Crystal, Space group, System, Functional, Remark, Result, measured
Cu3AgCd2Si2Te8, "C2, #5", -, PBEsol, -, "hole effective mass mh* harmonically averaged over directions 0.117 mₑ; E_mix (ref. Cu2CdSiTe4 and Ag2CdSiTe4, both I-42m) 2.432 meV per atom", -
Ba2AgCuTe2F2, "P-4m2, #115", "bismuth substitutional on tellurium (Bi(Te)), on 1 of 8 sublattice sites", SCAN+rVV10, -, calculated largest eigenvalue gap in the neighborhood of the Fermi level 1.394 eV; calculated HOMO-LUMO gap 0.000 eV, -
Ca2LaCu(110) surface, "P4mm, #99", film 7.6 angstroms in thickness, LDA, -, DOS near EF (about ±0.2 eV) 1.393 states/eV per atom, -
LaBrI2, "Cmcm, #63", "two-dimensional structure, layer number N = 1", MACE-MPA-0+D3(BJ) (machine-learned potential), -, ΔHf -2.01 eV per atom, -
Sc3PtGa5(10-10) surface, "P-62m, #189", film 17.2 angstroms in thickness, r2SCAN+SOC, -, E_vac − EF 3.82 eV, -
Hf2ZrCo, "Cmc21, #36", -, r²SCAN, -, average bond length from Hf to its 2 closest atoms 2.574 angstrom, -
Co2NiCu2, "I4mm, #107", -, EAM (force field), -, polycrystalline shear modulus in the Voigt-Reuss-Hill approximation 67.24 GPa; Young's modulus (Voigt–Reuss–Hill average) 175.9 GPa; elastic stiffness c11 273.0 GPa; elastic stiffness c12 64.16 GPa; elastic stiffness c13 126.7 GPa; elastic stiffness c33 197.0 GPa, -
ZrCr3Mo3P4, "P-6m2, #187", -, v2-sregTM, -, DOS near EF (about ±0.4 eV) 0.805 states/eV per atom; spin polarization near the Fermi level 30.95 %; largest local magnetic moment (spin contribution) 1.223 μ_B, -
barium silicide, "P4332, #212", -, PET-OMAD-S (machine-learned potential), -, average volume per atom 24.8 Å3/atom, BaSi2 (P-3m1): volume = 25.20 Å³/atom (diffraction)
Ti2Fe, I4/mmm, "(110) surface, 6.3 Å film", HSE06, doubtful: it includes the strain energy of another functional's geometry, γ_surf 2.41 J/m², -
Hf3ZnO, "Cmcm, #63", -, HSE06, -, DOS near EF (about ±0.2 eV) 0.396 states/eV per atom, -
Ba2GeNAs(010) surface, "P21/m, #11", film 6.3 angstroms in thickness, GW (G0W0 from r2SCAN), -, calculated band gap 1.41 eV, -